DFT results

- rocksalt NbC: DFT (LDA) density of states within about 0.4 eV of the Fermi level 0.373 states/eV per atom
- Nb₂AsP (Imm2), neutral vacancy on the niobium sublattice (next to 4 As and 2 P), 36-atom supercell at +2% (001) epitaxial strain, {001} in tetragonal indexing: DFT-PBEsol density of states within about 0.4 eV of the Fermi level 0.448 states/eV per atom
- wurtzite GaAs, iron dopant on a gallium site, 1 out of 18: DFT-PBE (remark: doubtful: the moment doesn't fit the electron count, so bands are partly filled on this k-mesh) net spin moment of the cell 4.283 μB, largest spin moment on one atom 3.018 μB
- CsRbCu₂O₄ (010) (Amm2), film thickness 10.2 Å: DFT-PBEsol ionization potential 3.50 eV
- Ti₅C₂N₃ (R3̄m), neutral vacancy on the titanium sublattice (site 2 of 3), 40 atoms/cell: DFT-PBE density of states within about 0.4 eV of the Fermi level 0.266 states/eV per atom
- RbCu3S2 (C2/m): DFT-PBEsol density 5.244 g/cm³, mean distance to the nearest neighbour 2.424 Å, lattice constant a 14.43 Å, lattice constant b 3.846 Å, lattice constant c 8.374 Å, β of the conventional cell 111.9 ° [measured: a = 14.813, b = 3.941, c = 8.364 Å (single crystal, 294 K, single-crystal diffraction, on the paper's own axes)]
- In₆NP₅ (P2), neutral vacancy on the phosphorus sublattice (site 1 of 3), 24 atoms/cell: DFT-PBE mean outward shift of the defect site's first shell of neighbours -0.124 Å, largest shift of a host atom 0.267 Å
- NiAuSn2 (P-3m1), (11-20) surface, 10.4 Å film: rSCAN theoretical band gap 0.00 eV
- CoPd (P6̄m2): PET-OMat-S (machine-learned potential) volume 13.4 Å³ per atom
- Mo2S3Se (P-3m1), Bi substituting for Se, 1 in 6: r2SCAN+D3(BJ) (remark: doubtful: the moment doesn't fit the electron count, so bands are partly filled on this k-mesh) theoretical gap between filled and empty levels 0.000 eV
- MoSi₃C₄ (P3m1): PET-OMat-S (machine-learned potential) elastic constant C44 82.31 GPa, Poisson's ratio (Hill average) 0.266, longitudinal speed of sound in a polycrystal 9.114 km/s, transverse speed of sound in a polycrystal 5.142 km/s, elastic Debye temperature 764.5 K
- EuB₆ (Pm3̄m): r2SCAN+D4 (remark: doubtful) density of states within about 0.4 eV of the Fermi level 0.283 states/eV per atom, spin polarisation near the Fermi level 83.05 %
- W2GeSi3 (Amm2), neutral Ge-on-Si antisite (next to 3 Ge, 2 Si and 5 W), 36-atom cell, from the pure elements: PET-MAD-S 1.6 (machine-learned potential) formation energy 0.74 eV
- TaNb₂P₃ (P6̄m2), neutral antisite phosphorus on the niobium sublattice, vs. pure elements, 24 atoms/cell: LAK (remark: doubtful: it includes the strain energy of another functional's geometry) formation energy 5.30 eV
- PdAu (R-3m): DFT-PBE mean Fermi velocity 5.152 10⁵ m/s
- rocksalt CsCl (Fm3̄m): DFT-PBEsol theoretical band gap 4.90 eV [measured: CsCl (Pm-3m): band gap 8.3 eV]
- BiSb (Pm3̄m): DFT-PBEsol bulk modulus 65 GPa
- LiSc₃ (Pm3̄m): DFT-PBEsol (remark: doubtful: the cell and its end members may not have kept one structure) energy of mixing from Sc and Li in the Fm-3m structure 198.4 meV/atom
- MnP-type RhGe (100), film thickness 8.5 Å: DFT-PBEsol work function 4.73 eV
- Ba₃CaRu₂O₉ (P3̄m1), neutral vacancy on the barium sublattice (site 1 of 2), 30 atoms/cell: DFT-PBE (remark: doubtful) density of states within about 0.4 eV of the Fermi level 0.557 states/eV per atom
- CsGaSe₃ (010) (P2₁/c), film thickness 19.2 Å: vdW-DF-cx (remark: doubtful: it includes the strain energy of another functional's geometry) surface energy 0.23 J/m²
- Fe₂PtPd (110) (Pmmm), film thickness 8.7 Å: DFT-PBE density of states within about 0.2 eV of the Fermi level 0.897 states/eV per atom, largest spin moment on one atom 3.034 μB
- WMo₂Si₆ (001) (C222), film thickness 19.6 Å: DFT-PBE (remark: doubtful: it includes the strain energy of another functional's geometry) surface energy 1.93 J/m²
- VSeO₄ (P2₁/c), neutral vacancy on the oxygen sublattice (next to 1 Se and 2 V), 48 atoms/cell: r2SCAN+D3(BJ) net spin moment of the cell 8 μB, largest spin moment on one atom 0.717 μB